| formula | symmetry | system | functional | remark | result | lab value |
|---|---|---|---|---|---|---|
| AlBP$_{2}$ | P$\bar{4}$m2 | -1% uniaxial strain parallel to [110] | PBEsol+D3 | - | computed energy gap 0.5 eV | - |
| Ti$_{3}$C$_{2}$N | P$\bar{3}$m1 | - | optB86b-vdW | - | E$_{form}$ -1.3 eV atom⁻¹ | - |
| BaPbS$_{2}$ | Pm | - | DFT-PBEsol | - | v$_{t}$ (polycrystal) 1.687 km s⁻¹; Debye temperature from elastic wave velocities 181.8 K | - |
| Ba$_{2}$SrAg | P4/mmm | - | DFT-r2SCAN | - | E$_{form}$ -0.1 eV atom⁻¹ | - |
| ordered Mg$_{0.5}$Hg$_{0.25}$Zn$_{0.25}$S | R3m | - | DFT-PBEsol | - | lowest optical phonon frequency at Γ (imaginary shown as negative) 28.33 cm⁻¹ | - |
| Ti$_{4}$RhAg | P4/mmm | - | DFT-PBEsol | - | E$_{form}$ -0.3 eV atom⁻¹ | - |
| ordered MoS$_{0.25}$Te$_{1.75}$ | P3m1 | -1% uniaxial strain parallel to [0001] | rVV10 | - | cell volume per atom 25 Å³ per atom | - |
| Ba6ZrSe2S6 | Fm-3m | - | PET-OMAD-S+D3(BJ) (machine-learned potential) | - | alloy formation enthalpy from the Fm$\bar{3}$m parent compounds Ba$_{6}$ZrS$_{8}$ and Ba$_{6}$ZrSe$_{8}$ 17.58 meV per atom; ν$_{H}$ 0.267; longitudinal wave speed c$_{L}$ in a polycrystal 4.145 km s⁻¹; v$_{t}$ (polycrystal) 2.338 km s⁻¹; Debye temperature from elastic wave velocities 243.9 K | - |
| NbAs$_{2}$ | C2/m | +3% isotropic strain within the (100) plane | DFT-r2SCAN | without LO-TO splitting | highest optical phonon frequency at Γ 275 cm⁻¹ | unstrained NbAs2 (monoclinic, C2/m): highest zone-centre phonon = 300 cm⁻¹ (single crystal, 10 K, polarized Raman scattering) |
| ordered Cd$_{0.4}$Zn$_{0.6}$O | I$\bar{4}$m2 | - | GAM | - | E$_{form}$ -1.1 eV atom⁻¹ | - |
| alpha-Li$_{2}$O | - | - | DFT-PBEsol | without LO-TO splitting | highest optical phonon frequency at Γ 538 cm⁻¹ | highest zone-centre phonon = 520 cm⁻¹ (antifluorite, powder, Raman spectroscopy) |
| ordered Ba$_{0.5}$Sr$_{1.5}$Ag$_{2}$Se$_{3}$ | Cm | - | DFT-HSE06 | - | mean separation ⟨d⟩ between barium and its 11 closest neighbors 3.515 Å; mean separation ⟨d⟩ between strontium and its 11 closest neighbors 3.411 Å | - |
| ordered In$_{0.5}$Al$_{0.25}$Ga$_{0.25}$Sb$_{0.25}$As$_{0.75}$ | Cm | - | HSEsol+SOC | - | hole conductivity effective mass (directional harmonic mean) 0.094 m₀; alloy formation enthalpy from the Cm parent compounds In$_{2}$Al$_{2}$SbAs$_{3}$ and In$_{2}$Ga$_{2}$SbAs$_{3}$ 9.937 meV per atom | - |
| NaAg$_{2}$GaCl$_{6}$ | R3 | - | DFT-PBEsol | - | G$_{H}$ 8.79 GPa; VRH Young's modulus 24.30 GPa; elastic stiffness c11 54.02 GPa; elastic stiffness c12 35.81 GPa; elastic stiffness c13 24.55 GPa | - |
| BaIr$_{2}$Ru | R3m | - | DFT-r2SCAN | - | average DOS within approximately ±0.2 eV of the Fermi level 1.175 states/eV per atom; mean carrier speed at the Fermi energy 2.701 10⁵ m/s | - |
| Cs2NaTlF6 | Fm-3m | - | vdW-DF-cx | without LO-TO splitting | highest optical phonon frequency at Γ 456 cm⁻¹ | - |
| PdPtZn$_{10}$ | C2/m | - | DFT-r2SCAN | without LO-TO splitting | highest optical phonon frequency at Γ 213 cm⁻¹ | - |
| wolframite-type GaTaO$_{4}$ | - | +1% uniaxial strain parallel to [100] | DD-RSH-CAM | - | computed energy gap 6.4 eV | unstrained GaTaO4 (P2/c): band gap = 4.61 eV (powder, diffuse reflectance) |
| Mg$_{2}$Si | P4/nmm | - | vdW-DF2 | - | cell volume per atom 21 Å³ per atom | Mg2Si (Fm-3m): volume = 21.22 Å³/atom (diffraction) |
| ordered Mg$_{0.25}$Cd$_{0.25}$Zn$_{0.5}$Se | I$\bar{4}$2m | - | WC | doubtful: it includes the strain energy of another functional's geometry | E$_{form}$ -0.8 eV atom⁻¹ | - |
| Hf$_{2}$PtSe$_{3}$Te$_{3}$ | Cm | -2% uniaxial strain parallel to [010] | rVV10 | - | cell volume per atom 27 Å³ per atom | - |
| Mg$_{6}$PtIn$_{2}$ | P$\bar{6}$2m | - | MACE-MPA-0 (machine-learned potential) | - | lowest optical phonon frequency at Γ (imaginary shown as negative) 48.88 cm⁻¹ | - |
| Cu$_{2}$CdTiS$_{4}$ | I$\bar{4}$2m | -1.5% uniaxial strain parallel to [100] | DFT-r2SCAN | - | energy difference ΔE with respect to the unstrained lattice 0.561 meV per atom; applied uniaxial stress (σ > 0 for tension) -0.586 GPa | - |
| CuAlSiSe4 | I-4 | - | DFT-r2SCAN | doubtful | hole conductivity effective mass (directional harmonic mean) 0.877 m₀ | - |